AlB2-type yttrium diboride
functional: AM05
volume: 11.8 Å³ per atom
experimental value: volume = 11.98 Å³/atom (diffraction)